Calculated properties

## Cr5Ba6SiO16 (R3, #146)
r2SCAN+U results
atomic volume: 14.5 A^3/atom

## RhFeNa2O4 (R-3m, #166)
r2SCAN+U results
atomic volume: 10.7 A^3/atom

## Sc2O2Se (P63/mmc, #194)
r2SCAN meta-GGA results
atomic volume: 14.3 A^3/atom

## CaCO3 (P-62c, #190)
optB86b-vdW results
atomic volume: 12.5 A^3/atom
lab value: CaCO3 (R-3c): volume = 12.22 Å³/atom (diffraction)